DFT results

When CaZnSi2O6 (C2/c) is measured, the refractive index is 1.72 (powder, at 589 nm, middle principal value, optical microscopy). r2SCAN shifted to the HSE06 gap gives petedunnite (CaZnSi₂O₆) a refractive index n for 589 nm light polarised at 36° to the c axis of 1.70, a n (E ∥ b, λ = 589 nm) of 1.71 and a n(589 nm) at 52° from the a axis of 1.73.